Calculated properties

With PET-OMat-S (machine-learned potential), we obtain for Ta₂NbN₃ [P6̄2m] a mean atomic volume of 12 A^3/atom.
Calculations on CsGaS₂-mC16 [C2/c] with MACE-MPA-0 (machine-learned potential) yield a mean atomic volume of 33 A^3/atom. When it is measured, the volume is 30.83 Å³/atom (diffraction).
With MACE-MPA-0 (machine-learned potential), we obtain for MnCoAs [P6̄2m] a mean atomic volume of 13 A^3/atom.
Calculations on NiAl (nickel monoaluminide) [R3̄m] with EAM (force field) yield a mean atomic volume of 12 A^3/atom. Measurements on NiAl (Pm-3m) find a volume of 11.96 Å³/atom (diffraction).
Calculations on PtNiGe₂ [Pmc2₁] with SevenNet-0 (machine-learned potential) yield a mean atomic volume of 15 A^3/atom.
Calculations on Pt₂Co₃Ni₃ [C2/m] with DFT (PBEsol) yield a mean atomic volume of 12 A^3/atom.
Calculations on CoPdNi [P3m1] with PET-OMat-S (machine-learned potential) yield a mean atomic volume of 13 A^3/atom.
Calculations on TaVO5 [P21/m] with SevenNet-l3i5 (machine-learned potential) yield a mean atomic volume of 13 A^3/atom. In the lab, TaVO5 (Pnma) shows a volume of 16.19 Å³/atom (diffraction).
Calculations on NiSiAs [F4̄3m] with PET-OMat-S (machine-learned potential) yield a mean atomic volume of 15 A^3/atom.
With PET-OMat-S (machine-learned potential), we obtain for CoCu [P2/m] a mean atomic volume of 11 A^3/atom.
Calculations on MnP-type NiSi [Pnma] with DFT (PBE) yield a mean atomic volume of 12 A^3/atom. In experiments on NiSi (Pnma), the volume is 12.09 Å³/atom (diffraction).
Calculations on ZrSc₃B₂C₄ [Amm2] with r2SCAN meta-GGA yield a mean atomic volume of 12 A^3/atom.
Calculations on Tl₃Ga₃Se₅Te [Cm] with PBE+D4 yield a mean atomic volume of 28 A^3/atom.
Calculations on MgOsO₃ [R3̄c] with AM05 yield a mean atomic volume of 10 A^3/atom.
Calculations on ZrMo2S6 [Cm] with r²SCAN+rVV10 yield a mean atomic volume of 19 A^3/atom.
With DFT (PBE), we obtain for YRe₂SiC [Cmcm] a mean atomic volume of 16 A^3/atom.